DFT results

| Formula | Symmetry | Functional | Bulk modulus [GPa] | lab value |
|---|---|---|---|---|
| rhombohedral SnIn2ZnO6 | R3, No. 146 | r2SCAN+rVV10 | 183 | - |
| cubic CoMn | Pm-3m, No. 221 | r²SCAN | 206 | - |
| Be35FeSe36 | P1 | r²SCAN | 52 | - |
| monoclinic BaSCNCl | P21/m, No. 11 | r²SCAN | 30 | - |
| tetragonal SnNb2 | P42/mnm, No. 136 | r²SCAN | 160 | - |
| GaOsO4 | I41md | r²SCAN | 242 | - |
| ScAl3N4 | Amm2 | r²SCAN | 188 | - |
| monoclinic Pb3Na2I8 | C2/m, No. 12 | r2SCAN+rVV10 | 17 | - |
| orthorhombic Al4CuMn3 | Pmmm, No. 47 | r²SCAN | 100 | - |
| orthorhombic BaRbPS4 | Pnma, No. 62 | r2SCAN+rVV10 | 24 | - |
| hexagonal CuHfGe | P-62m, No. 189 | r²SCAN | 146 | - |
| hexagonal Ni6HfGe4 | P-6m2, No. 187 | r²SCAN | 181 | - |
| cubic ReW3 | Fm-3m, No. 225 | PBEsol | 341 | - |
| cubic GaAuBa | P213, No. 198 | r²SCAN | 52 | - |
| tetragonal BiLu2O2 | I4/mmm, No. 139 | r²SCAN | 81 | - |
| hexagonal Hf2SiC | P63/mmc, No. 194 | r²SCAN | 172 | - |
| cubic PbSi3Te4 | Pm-3m, No. 221 | r2SCAN+rVV10 | 52 | - |
| monoclinic Y2SrTe4 | P2/m, No. 10 | r2SCAN+rVV10 | 35 | - |
| orthorhombic SnCu2Te2S | Imm2, No. 44 | r2SCAN+rVV10 | 61 | - |
| Li2TiF6 | P42/mnm | r2SCAN+rVV10 | 61 | - |
| trigonal Bi2Mg2La | P-3m1, No. 164 | r2SCAN+rVV10 | 47 | - |
| triclinic SnCd2Ag6 | P-1, No. 2 | r2SCAN+rVV10 | 96 | - |
| orthorhombic In2CuCa | Cmcm, No. 63 | PBEsol | 59 | - |
| xenotime thulium(III) phosphate | - | r²SCAN | 164 | bulk modulus 144 GPa (zircon, 300 K, high-pressure XRD) |